DFT results

Formula, Symmetry, System, Method, Remark, Heat of formation [eV per atom], measured
1T-CrTe2, -, -, PET-OMat-S (machine-learned potential), doubtful: it includes the strain energy of another functional's geometry, -0.2, -
TiTaCo8Cu2, R3m, -, PBE, doubtful: it includes the strain energy of another functional's geometry, -0.1, -
InGaAl10As12, No. 38, -, PBEsol, -, -0.4, -
YCI, No. 12, "2D slab, 1-layer-thick film", PET-OMat-S (machine-learned potential), doubtful: it includes the strain energy of another functional's geometry, -1.0, -
CsRbSnI6, F-43m, -, PET-OMat-S (machine-learned potential), -, -1.0, -
MnP-type CrP, Pnma, -, SevenNet-0 (machine-learned potential), -, -0.6, "formation enthalpy -106.7 kJ/mol (298 K, relative to red phosphorus)"
AgGaNBr, No. 160, -, LDA, doubtful: it includes the strain energy of another functional's geometry, -0.4, -
wurtzite CdTe, No. 186, -, r2SCAN, -, -0.6, "CdTe (F-43m): formation enthalpy -92.5 kJ/mol (single crystal, 298 K)"
m-HfO2, -, -, PBE, -, -3.5, "formation enthalpy -1140 kJ/mol (monoclinic, 298 K)"
Pb2Sb3AsO12, No. 149, -, LDA, doubtful: it includes the strain energy of another functional's geometry, -1.7, -
Ge4SSe3, No. 26, "2D slab, 1-layer-thick film", rev-vdW-DF2, -, -0.2, -
Fe2PtNi9, P4/mmm, -, PET-OMat-S (machine-learned potential), -, -0.1, -
TiMoN, No. 74, -, SevenNet-l3i5 (machine-learned potential), -, -0.9, -
HfZr3Si4Se4, No. 107, -, LDA, doubtful: it includes the strain energy of another functional's geometry, -1.2, -
BaSrZn2O2S2, Amm2, -, MACE-MPA-0 (machine-learned potential), -, -1.8, -
ZrTiO4, No. 51, -, PBE, -, -3.3, "ZrTiO4 (alloy, Pbcn): formation enthalpy -2024 kJ/mol (298 K, oxide-melt solution calorimetry)"
LaScTa2O8, No. 82, -, MACE-MPA-0 (machine-learned potential), -, -3.3, -
Ni2GeSi, No. 11, -, r2SCAN, doubtful: it includes the strain energy of another functional's geometry, -0.4, -
K3TaNb2O9, No. 38, -, PBEsol, -, -2.7, -
PbAs2Se2Te2, No. 166, -, rVV10, -, -0.2, -
AuCo3Sn4, P2/m, -, PBEsol, -, -0.1, -
C40 TaSi2, P6222, -, PET-OMat-S (machine-learned potential), -, -0.5, "formation enthalpy -28 kcal/mol, or -0.405 eV/atom (298 K)"
CoNi2, No. 164, -, PBEsol, -, 0.0, -
Hg2Mg5ZnS4Se4, No. 44, -, MACE-MPA-0 (machine-learned potential), -, -0.9, -
HCdOCl, No. 186, -, MACE-MPA-0 (machine-learned potential), -, -1.2, formation enthalpy -119 kcal/mol (298 K)
Ge2BiSbTe5, R3m, -, rev-vdW-DF2, -, -0.1, -
Ca3Ag3AsP2, No. 189, -, WC, doubtful: it includes the strain energy of another functional's geometry, -0.9, -
TaNbS4, No. 8, -, PBE+D3(BJ), -, -1.2, -
Ag2S, No. 63, -, r2SCAN, doubtful: it relaxed to a cell whose proportions differ from the given one's by over 8%, -0.1, "Ag2S (alpha orthorhombic, P21/c): formation enthalpy -32.59 kJ/mol"
HfSnS2Se2, Pm, -, LDA, doubtful: it includes the strain energy of another functional's geometry, -0.9, -
ScNbCo2Sb2, No. 160, -, LDA, -, -0.7, -
TaTiB2, R-3m, -, PBE, -, -0.5, -